Computed values

PtS$_{2}$, sheet, +4.8% equibiaxial in-plane strain; HSE06@PBE; electron affinity: 4.70 eV
In$_{4}$S$_{3}$Se$_{3}$ (R32, rhombohedral), ε$_{biax}$ = -2.4% in the (10$\bar{1}$0) plane; DFT (PBE); lattice constant c: 17.95 Å; density: 5.417 g/cm³; mean distance to the nearest neighbour: 2.630 Å; shortest distance from Se to its first shell of neighbours: 2.656 Å; longest distance from Se to its first shell of neighbours: 2.881 Å; strain normal to the (10-10) plane: 2.744 %
CoPt2Ni (Pmmm); DFT (PBE); lattice constant a: 2.703 Å; lattice constant b: 3.673 Å; lattice constant c: 5.415 Å; density: 15.69 g/cm³; mean distance to the nearest neighbour: 2.651 Å
galena (PbS) (Fm-3m), +1.5% uniaxial strain along [001], other dimensions held; DFT (PBE) (remark: without LO-TO splitting); top optical phonon: 55 cm-1; vs measured: unstrained PbS (Fm-3m): highest zone-centre phonon = 65.04 cm⁻¹ (300 K, zone-centre TO phonon)
InAlO$_{3}$ (Pm$\bar{3}$m, cubic), at p = 6 GPa; LDA (VWN); calculated band gap: 0.00 eV
CuAu-I ordered InGaAs$_{2}$ (P$\bar{4}$m2, tetragonal); DFT (PBEsol); volume: 25.5 Å³/atom
TaRuIrCo (Pmmm), -1.5% biaxial strain in the (100) plane, other dimensions held; revTPSS; calculated band gap: 0.00 eV
NiCu$_{2}$Al (Cmmm, orthorhombic), ε$_{biax}$ = +1.5% in the (010) plane; EAM (force field) (remark: doubtful: it relaxed to a cell whose proportions differ from the given one's by over 8%); energy relative to the unstrained cell: 0.844 meV/atom; mean in-plane stress, positive in tension: 0.649 GPa
MgSiO$_{3}$ (C2/m, monoclinic); rigid-ion Morse (force field); volume: 9.5 Å³/atom; vs measured: MgSiO3 (Pbca): volume = 10.42 Å³/atom (diffraction)
Cs$_{2}$HfS$_{3}$ (P2$_{1}$/m, monoclinic), -2.25% uniaxial deformation along [001], cell otherwise fixed; HSE06@PBE; calculated smallest direct gap: 2.508 eV
HfV$_{3}$Si$_{8}$ (Amm2, orthorhombic); PET-OMAD-S (machine-learned potential); volume: 13.5 Å³/atom
W$_{3}$MoS$_{8}$ (P$\bar{6}$m2, hexagonal), strained +1.5% in shear between [1$\bar{1}$00] and [0001]; GFN1-xTB (tight binding); hole mass (harmonic mean over directions): 0.703 m_e; energy relative to the unstrained cell: 0.125 meV/atom; shear stress: 0.157 GPa
AlNb$_{3}$ (R$\bar{3}$m, rhombohedral); MACE-MPA-0 (machine-learned potential); volume: 17.6 Å³/atom
Ge$_{2}$STe (Cm, monoclinic), ε$_{biax}$ = -2% in the (001) plane; DFT (r2SCAN); calculated smallest direct gap: 0.753 eV
GeSc$_{4}$Te$_{7}$ (P$\bar{3}$m1, trigonal); rev-vdW-DF2; energy of formation: -1.03 eV/atom
ZnRhCrO4 (P4322); DFT (r2SCAN); calculated gap between filled and empty bands at the mesh's k-points, which can be wider than the band gap (0 if under 0.1 eV): 1.63 eV
DyNbS$_{4}$ (I$\bar{4}$m2, tetragonal), at p = 3 GPa; revTPSS; net moment: 0.84 μB/atom
Sn3N4 (I-43d); DFT (PBEsol); Poisson's ratio (Hill average): 0.279; Vickers hardness (empirical estimate): 5.964 GPa; vs measured: Sn3N4 (Fd-3m): Vickers hardness = 11 GPa (load 1 N)
Zr$_{3}$Si$_{3}$N$_{8}$ (R$\bar{3}$m, rhombohedral); PET-MAD-S 1.6 (machine-learned potential); lowest optical phonon at the zone centre (negative if imaginary): -152.7 cm⁻¹
RuNiSi$_{4}$ (P4/mmm, tetragonal); DFT (r2SCAN); density of states within about 0.2 eV of the Fermi level: 0.338 states/eV per atom
tetragonal SnO, ε$_{biax}$ = -0.75% in the (001) plane; TPSS; density of states within about 0.2 eV of the Fermi level: 0.045 states/eV per atom
VZr2TaSi4 (Pmm2); DFT (PBEsol); volume: 15.9 Å³/atom
PbGeMo$_{2}$Te$_{6}$ (R3, rhombohedral), ε$_{biax}$ = +3% in the (0001) plane, all other strains zero; rev-vdW-DF2; density of states within about 0.2 eV of the Fermi level: 0.450 states/eV per atom; spin polarisation near the Fermi level: 80.19 %; largest spin moment on one atom: 1.910 μB; energy relative to the unstrained cell: 16.21 meV/atom; mean in-plane stress, positive in tension: 2.810 GPa
MnMgOS (Cm, monoclinic); MACE-MPA-0 (machine-learned potential); elastic Debye temperature: 336.7 K